Simulation summary

According to r2SCAN+rVV10, NaF [Cmme] has a volume of 13.8 Å³ per atom. As measured, NaF (Fm-3m) has a volume of 12.49 Å³/atom (341 K, diffraction).
According to HSE06, trigonal Nb₂CaO₆ [P-31m] has a calculated band gap of 5.27 eV.
At the r2SCAN level, tetragonal GeSi₂O₆ [P4₂/mnm] shows a net moment of 0.00 μB per atom.
According to linear response in PBEsol, cubic PtIrLu₂ [Fm-3m] has an electron-phonon coupling λ of 0.24.
According to HSE06, cubic TiCaF₆ [Fm-3m] has a calculated band gap of 7.06 eV.
At the r2SCAN+rVV10 level, orthorhombic LiIO₂F₂ [Cmcm] shows an energy of formation of -1.56 eV per atom.
At the r2SCAN+rVV10 level, K2Mg2H3F3 [R-3m] shows an energy of formation of -1.99 eV per atom.
At the r2SCAN level, Ba(OH)F [Pmn21] shows a calculated band gap of 4.97 eV.